{"compound": "Fe3Ga2", "space_group": "R-3m", "system": "(10-11) surface, 4.2 Å film", "method": "DFT-r2SCAN", "work function Φ [eV]": 4.4}
{"compound": "scandium gallium nitride (Sc5GaN6)", "space_group": "#12", "system": "(010) facet, 4.7 Å film", "method": "HSEsol", "computed Eg^dir [eV]": 0.415}
{"compound": "Ba4IrCuZn2 intermetallic", "space_group": "#187", "method": "DFT-HSE06", "N(E) within ~0.2 eV of EF [states/eV per atom]": 0.565}
{"compound": "BaMg2PtAu intermetallic", "space_group": "#107", "method": "HISS", "N(E) within ~0.4 eV of EF [states/eV per atom]": 0.342}
{"compound": "AlGa2N3", "space_group": "Cmc21", "system": "(100) surface, 4.7 Å film", "method": "HSE06@PBE", "computed Eg [eV]": 2.7, "measured": "AlGa2N3 (alloy, P63mc): band gap = 4.09 eV (film, photoluminescence peak)"}
{"compound": "gold cobalt sulfide (AuCoS2)", "space_group": "#194", "method": "SevenNet-l3i5 (machine-learned potential)", "enthalpy of formation [eV atom⁻¹]": -0.4}
{"compound": "CuI2Br", "space_group": "#11", "method": "r2SCAN+D3(BJ)-ATM", "computed Eg^dir [eV]": 0.951}
{"compound": "SiBi4Te7", "space_group": "#164", "method": "r2SCAN+rVV10", "enthalpy of formation [eV atom⁻¹]": -0.2}
{"compound": "TiMo3S2Te6", "space_group": "P3m1", "system": "Bi substituting for Te (site 1 of 6), 1 in 24", "method": "DFT (LDA)", "remark": "doubtful: it includes the strain energy of another functional's geometry", "substitution energy E_sub [eV]": 0.8}
{"compound": "silver copper aluminum selenide (AgCuAl2Se4)", "space_group": "#121", "system": "(100) facet, 11.2 Å film", "method": "DFT-r2SCAN", "electron affinity (EA) [eV]": 4.8}
{"compound": "indium selenide (In3Se4)", "space_group": "#166", "system": "copper on the indium site (6-fold site), 1 in 12", "method": "r2SCAN+rVV10", "remark": "doubtful", "substitution energy E_sub [eV]": 0.6}
{"compound": "BaAl2O4", "space_group": "P6322", "method": "DD-RSH-CAM", "computed largest energy gap near the Fermi level [eV]": 7.805, "computed ε(lowest unoccupied) − ε(highest occupied) [eV]": 7.805, "measured": "BaAl2O4 (P63): band gap = 5.8 eV (approximate)"}
{"compound": "cooperite (PtS)", "system": "indium on the platinum site, 1 in 16", "method": "DFT-HSE06", "computed largest energy gap near the Fermi level [eV]": 0.889, "computed ε(lowest unoccupied) − ε(highest occupied) [eV]": 0.000, "measured": "PtS (tetragonal, B17, P42/mmc): band gap = 0.64 eV (polycrystal, thermal gap, p-type)"}
{"compound": "Mg14ZnGa intermetallic", "space_group": "#187", "system": "neutral vacancy on the magnesium sublattice (next to 10 Mg and 2 Zn), 48-atom cell, from the pure elements", "method": "DFT-HSE06", "remark": "doubtful: it includes the strain energy of another functional's geometry", "ΔEf [eV]": 0.6}
{"compound": "zirconium titanium carbide (Zr4TiC5)", "space_group": "#139", "system": "(110) facet, 9.2 Å film", "method": "DFT-PBEsol", "work function Φ [eV]": 4.1}
{"compound": "scandium cobalt phosphide (Sc2Co12P7)", "space_group": "#174", "system": "neutral cobalt-on-scandium antisite (12-fold site), 42-atom cell", "method": "v2-sregTM", "remark": "doubtful: the average over energy may be far from the value at the Fermi level itself, and can even change the other way", "N(E) within ~0.4 eV of EF [states/eV per atom]": 0.589, "DOS spin polarization near EF [%]": -5.19}